AsSbSe2Te [P2/m] / r2SCAN+D3(BJ) / bulk modulus B 34 GPa
Rb2S [Fm-3m, No. 225], on the lattice of K2S / PBE / bulk modulus B 29 GPa
Th2AlH4 [I4/mcm, No. 140] / PBEsol / bulk modulus B 105 GPa
Mg2HgSeTe2 [I-4m2, No. 119] / PBEsol+D3 / bulk modulus B 43 GPa
Ti2VC3 [Immm, No. 71] / GFN1-xTB (tight binding) / bulk modulus B 259 GPa
Mg2PCl [R3m, No. 160] / PBEsol / bulk modulus B 33 GPa
LaN [P63mc, No. 186], on the lattice of AcN / PBEsol / bulk modulus B 56 GPa [lab value: LaN (Fm-3m): bulk modulus 135.5 GPa (powder, high-pressure XRD)]
MgHgS2 [P-4m2] / PBEsol / bulk modulus B 59 GPa
NbP2 [I4/mmm, No. 139] / PBEsol / bulk modulus B 183 GPa
HfSiO4 [Cmmm, No. 65] / LDA / bulk modulus B 274 GPa
AgBiPCl [Pmn21] / PW91 / bulk modulus B 35 GPa
YSb [F-43m, No. 216] / PBEsol / bulk modulus B 40 GPa [lab value: YSb (Fm-3m): bulk modulus 58 GPa (synchrotron powder X-ray diffraction under pressure)]
HfTiN2 [P4/mmm] / r2SCAN / bulk modulus B 282 GPa
SrAl2Ga2 [P-3m1, No. 164] / PBE / bulk modulus B 42 GPa
InAlN2 [P3m1, No. 156] / PET-MAD-S 1.6 (machine-learned potential) / bulk modulus B 170 GPa
Hg2STe [R3m, No. 160] / PBE / bulk modulus B 39 GPa
Fe2CoPt [Pmmm, No. 47] / EAM (force field) / bulk modulus B 170 GPa
NbMoRuCo [Pmmm] / LDA / bulk modulus B 280 GPa
SrWO4 [I41/amd] / PET-MAD-S 1.6 (machine-learned potential) / bulk modulus B 68 GPa [lab value: SrWO4 (I41/a): bulk modulus 64 GPa]
TiMo3N4 [C2/m, No. 12] / PET-OMAD-S (machine-learned potential) / bulk modulus B 320 GPa
L21 MnFe2Al / MACE-MPA-0 (machine-learned potential) / bulk modulus B 177 GPa
AlB2-type YB2 / rev-vdW-DF2 / bulk modulus B 166 GPa
HfTi2NbO8 [Cmmm, No. 65] / CHGNet 0.3.0 (machine-learned potential) / bulk modulus B 181 GPa
Hf2NbNiSi4 [Pm] / PET-OMat-S (machine-learned potential) / bulk modulus B 126 GPa